Calculated properties

PET-OMat-S (machine-learned potential) gives tetragonal Na2HgSiSe4 (I-42m) a softest optical mode frequency at q = 0 (negative if unstable) of 31.22 1/cm.
B3LYP predicts that trigonal Al3As2Sb (P3m1) has a computed band-gap energy of 1.7 eV.
PBEsol+D3 predicts that tetragonal Ag2CuSbSe4 (I-42m) has a density of states within about 0.4 eV of the Fermi energy of 0.361 states/eV per atom.
HSE06 gives cubic ReO3 (pressure: 6 GPa) a density of states within about 0.2 eV of the Fermi energy of 0.176 states/eV per atom and an average v_F of 10.72 10⁵ m/s.
r²SCAN gives rhombohedral KRb3SeTe (R3m) a volume per atom of 46 Å³/atom.
HSE06 gives LaSeO (Cmce) a computed band-gap energy of 1.4 eV.
HSE06 gives Zn5HgO6 (C2/m) a computed band-gap energy of 1.1 eV.
PBEsol predicts that orthorhombic K3VS2Se2 (Cmm2) has a conduction-band effective mass of 3.45 mₑ.
PET-OMat-S (machine-learned potential) gives trigonal Ba3FeBi2O9 (P-3m1) (under +6.75% shear between [11-20] and [1-100]) (remark: without LO-TO splitting) a highest Γ-point phonon frequency of 608 1/cm.
Tersoff (force field) predicts that Ge3Si7 (R3m) (-0.75% biaxial strain in the (0001) plane) has a strain energy of 1.529 meV per atom and a mean biaxial stress (tension positive) of -1.584 GPa.
r²SCAN gives tetragonal HfZrRu2As2 (P-4m2) a formation energy of -0.6 eV/atom.
PET-OMat-S (machine-learned potential) predicts that tetragonal AgHg2BS4 (I-4) has a single-crystal elastic constant C44 of 20.37 GPa, a ν_H of 0.364, a polycrystalline longitudinal elastic wave velocity v_l of 3.682 km s⁻¹, a polycrystalline shear wave velocity of 1.703 km s⁻¹ and a Debye characteristic temperature from elastic data of 205.8 K.
PBEsol gives tetragonal NbRuAl2 (P4/mmm) a ρ_0λ averaged over transport directions of 9.187 10⁻¹⁶ Ω m², an ab-plane ρ × λ of 8.873 10⁻¹⁶ Ω m², a ρ × λ parallel to the c axis of 9.887 10⁻¹⁶ Ω m², a ν_H of 0.266, a polycrystalline longitudinal elastic wave velocity v_l of 6.667 km s⁻¹ and a polycrystalline shear wave velocity of 3.766 km s⁻¹.
PBEsol+D3 predicts that rock-salt MgSe (Fm-3m) (-2.25% strain applied along the [111] axis) has a strain energy of 3.644 meV per atom and an applied uniaxial stress (σ > 0 for tension) of -2.484 GPa.
r²SCAN predicts that tetragonal ScGaAl2N4 (P4mm) (pressure: 4 GPa) has an a-axis length of 2.991 Å, a lattice parameter c of 8.322 Å, a ρ of 5.011 g/cm^3, an average nearest-neighbor distance of 1.999 Å, a distance from aluminum to the closest atom in its first coordination shell of 1.933 Å and a maximum first-shell Al–neighbour separation r_max of 2.115 Å.
HSE06 predicts that AsSeO (I4/mmm) has a formation energy of -0.2 eV/atom.
PBEsol predicts that cubic MgScPtRh (F-43m) has a B_0 of 146 GPa.
HSEsol predicts that villiaumite (NaF) has a computed band-gap energy of 8.3 eV. In the lab, NaF (Fm-3m) shows an optical gap of 10.6 eV (lowest absorption peak).
r²SCANh gives orthorhombic MgZnTe2 (Pmc21) (ε_biax = +1.2% in the (100) plane) a computed minimum vertical band gap of 2.597 eV.
revPBE0 gives Li3RhO4 (Cmmm) (-1% biaxial strain in the (010) plane) a computed band-gap energy of 2.9 eV.
r²SCAN gives monoclinic Lu4N2O3 (C2/m) an average bond length from Lu to its 3 closest atoms of 2.192 Å.
PBEsol gives In2GaAlP4 (Cm) a computed minimum vertical band gap of 1.084 eV.
r²SCAN predicts that cubic Eu2FeH6 (Fm-3m) has a largest on-site spin moment of 6.797 Bohr magnetons.
HSE06 gives delta-AuSn (P63/mmc) (+3% [1-100] uniaxial strain, lateral dimensions fixed) a softest optical mode frequency at q = 0 (negative if unstable) of 45.62 1/cm.